Calculated properties

Within PBE, monoclinic C5Ta4Zr (C2/m, No. 12) (+2.4% biaxial (001) strain at constant perpendicular cell length) is found to have an average DOS within approximately ±0.2 eV of the Fermi level of 0.307 states/eV per atom, an energy difference ΔE with respect to the unstrained lattice of 29.20 meV atom⁻¹ and an average in-plane normal stress (+ tensile, − compressive) of 15.99 GPa. Within PBE+D3(BJ), LiBO2 (I-42d) (-0.5% uniaxial strain along [001]) is found to have a calculated E_g of 7.4 eV. In experiments on unstrained LiBO2 (P21/c), the optical gap is 7.56 eV (vacuum-UV transmission cutoff). Within PBE, Pb2HfTiO6 (P4/mmm) (at 10 GPa) is found to have a volume per atom of 13 Å³/atom. Within LDA, alpha-BW (I41/amd, No. 141) (-3% biaxial (001) strain at constant perpendicular cell length) (remark: doubtful) is found to have an energy difference ΔE with respect to the unstrained lattice of 53.06 meV atom⁻¹. hexagonal Hg2Na (P6/mmm, No. 191) was studied in LAK, where its average DOS within approximately ±0.2 eV of the Fermi level equals 0.369 states/eV per atom. Within HSE03, a sheet of Sn2ZnO3 (+4% biaxial strain in its plane) is found to have a calculated minimum direct energy gap of 2.856 eV. Within PBEsol, orthorhombic O3PbTi (Amm2, No. 38) is found to have a lowest Γ-point phonon frequency excluding acoustic modes (imaginary reported as negative) of 53.98 cm^-1, an average electronic part of the relative permittivity of 7.545 and a n_avg (long-wavelength limit, mean over directions) of 2.747. Measurements on O3PbTi (P4mm) find an electronic permittivity of 6.25. Measurements on O3PbTi (tetragonal, P4mm) find a refractive index of 2.75 (at 589 nm). orthorhombic O3TiZn (Pna21, No. 33) ((001)-plane biaxial strain: +1.5%) was studied in PBE, where its calculated E_g equals 2.8 eV. Experimentally, unstrained O3TiZn (R-3) has a band gap of 3.1 eV. rock-salt SY (Fm-3m, No. 225) was studied in PBEsol, where its volume per atom equals 20 Å³/atom. In experiments on it, the volume is 20.65 Å³/atom (diffraction). monoclinic F7FeMnSr (C2, No. 5) was studied in PBE+U, where its volume per atom equals 14 Å³/atom. A nanosheet of ClOV (-1% equibiaxial in-plane strain) was studied in r2SCAN, where its ionization energy equals 5.7 eV. monoclinic AgP2 (P21/c, No. 14) was studied in PBEsol, where its lattice constant a equals 6.141 angstrom, its lattice parameter b equals 5.020 angstrom, its c lattice constant equals 7.759 angstrom, its ρ_calc equals 5.146 g/cm3, its mean nearest-neighbour distance equals 2.282 angstrom and its ∠(a, c) of the conventional cell equals 113.6 °. Measurements on AgP2 (P21/c) find a = 6.217, b = 5.059, c = 7.806 Å (on the paper's own axes) and a density of 5.01 g/cm³. tetragonal CdS2Zn (P-4m2, No. 115) (under uniaxial strain of -4.5% in the [100] direction) was studied in GW (G₀W₀@PBE), where its calculated E_g equals 2.0 eV. orthorhombic InNbO4 (Cmmm, No. 65) ((001)-plane biaxial strain: +2%) was studied in PBEsol, where its lattice constant a equals 6.898 angstrom, its lattice parameter b equals 7.119 angstrom, its c lattice constant equals 3.100 angstrom, its ρ_calc equals 5.928 g/cm3, its mean nearest-neighbour distance equals 2.016 angstrom and its min. Nb–1NN distance equals 1.981 angstrom. Within SevenNet-l3i5 (machine-learned potential), tetragonal Co2FeNi (P4/mmm, No. 123) is found to have an elastic constant C44 of 160.3 GPa, a Poisson's ratio (Hill) of 0.380, a v_L (polycrystal) of 8.169 km/s, a S-wave velocity of the polycrystalline material of 3.600 km/s and an elastic Debye temperature θ_D of 555.4 K. Within LDA, tetragonal IrNiRu (I4mm, No. 107) (keeping the RuCoNi lattice) is found to have a calculated E_g of 0.0 eV. GeO3Zn ilmenite was studied in PET-OMAD-S (machine-learned potential), where its volume per atom equals 10 Å³/atom. hexagonal PtRu5 (P-6m2, No. 187) was studied in PBE, where its K_0 equals 301 GPa. Within rigid-ion Morse (force field), orthorhombic Mg2O5Zn3 (Imm2, No. 44) (+3.6% biaxial (010) strain at constant perpendicular cell length) is found to have an energy difference ΔE with respect to the unstrained lattice of 27.47 meV atom⁻¹ and an average in-plane normal stress (+ tensile, − compressive) of 9.511 GPa. Within PBE, rhombohedral Pb5S2Se3 (R-3m, No. 166) (under uniaxial strain of +0.5% in the [11-20] direction) (remark: doubtful) is found to have a hole effective mass (harmonic mean over directions) of 0.138 mₑ. Within PBEsol, alpha-Ga4GeO8 (C2/m) (-1% biaxial strain in the (010) plane) is found to have a volume per atom of 11 Å³/atom. In the lab, unstrained Ga4GeO8 (C2/m) shows a volume of 10.84 Å³/atom (diffraction). A nanosheet of MoNbS4 was studied in PBE, where its E_vac − E_F equals 6.0 eV. tetragonal AuInO (P4/mmm, No. 123) was studied in PBE (remark: doubtful: it relaxed to a cell whose proportions differ from the given one's by over 8%), where its average DOS within approximately ±0.2 eV of the Fermi level equals 0.283 states/eV per atom and its average band velocity magnitude at E_F equals 5.322 10⁵ m/s. orthorhombic CdCsF2I (Pmmm, No. 47) was studied in HSE06@PBE, where its calculated minimum direct energy gap equals 3.207 eV.